Calculated properties

When trigonal Ir3Si2 (P-3m1, #164) is calculated with DFT-PBEsol (remark: without LO-TO splitting), the top optical phonon is 390 cm-1.
When tetragonal CuPt2Mo (P4/mmm, #123) is calculated with EAM (force field) (remark: without LO-TO splitting), the top optical phonon is 209 cm-1.
We ran MACE-MPA-0+D3(BJ) (machine-learned potential) on LiCaAs (P4/nmm) (remark: without LO-TO splitting) and found that its top optical phonon is 389 cm-1.
When tetragonal ZrCu2F8 (I422, #97) is calculated with SevenNet-l3i5 (machine-learned potential) (remark: without LO-TO splitting), the top optical phonon is 558 cm-1.
When tetragonal GaCd2AgSe4 (I-42m, #121) is calculated with MACE-MPA-0 (machine-learned potential) (remark: without LO-TO splitting), the top optical phonon is 207 cm-1.
We ran DFT-PBEsol on monoclinic AgGeSiP3 (Cm, #8) (remark: without LO-TO splitting) and found that its top optical phonon is 489 cm-1.
Measurements on CaNb2O6 (Pbcn) find a highest zone-centre phonon of 904 cm⁻¹ (powder, FT-Raman at room temperature). When monoclinic calcium metaniobate (C2/m, #12) is calculated with MACE-MPA-0 (machine-learned potential) (remark: without LO-TO splitting), the top optical phonon is 814 cm-1.
We ran DFT-r2SCAN on tetragonal CrTi4Ge3 (I4/mcm, #140) (remark: without LO-TO splitting) and found that its top optical phonon is 337 cm-1.
When rhombohedral Hf3N (R-3c, #167) is calculated with DFT-PBEsol (remark: without LO-TO splitting), the top optical phonon is 538 cm-1.
We ran PET-MAD-S 1.6+D3(BJ) (machine-learned potential) on trigonal PtLaI (P-3m1, #164) (remark: doubtful: it relaxed to a cell whose proportions differ from the given one's by over 8%; without LO-TO splitting) and found that its top optical phonon is 159 cm-1.
We ran DFT-PBEsol on orthorhombic Al6CuRu3 (Amm2, #38) (remark: without LO-TO splitting) and found that its top optical phonon is 411 cm-1.
We ran DFT-PBEsol on hexagonal SnGaHf4N2 (P-6m2, #187) (remark: without LO-TO splitting) and found that its top optical phonon is 540 cm-1.
We ran SevenNet-l3i5 (machine-learned potential) on Sr4Ca3Zn2 (C2/m) (remark: doubtful: it relaxed to a cell whose proportions differ from the given one's by over 8%; without LO-TO splitting) and found that its top optical phonon is 177 cm-1.
When orthorhombic Hg2CdSeTe2 (Imm2, #44) is calculated with DFT-PBEsol (remark: without LO-TO splitting), the top optical phonon is 167 cm-1.
When MgLa2Y (C2/m) is calculated with DFT-PBEsol (remark: doubtful: it relaxed to a cell whose proportions differ from the given one's by over 8%; without LO-TO splitting), the top optical phonon is 202 cm-1.
When tetragonal Bi2SnCd (I-42d, #122) is calculated with DFT-PBEsol (remark: without LO-TO splitting), the top optical phonon is 148 cm-1.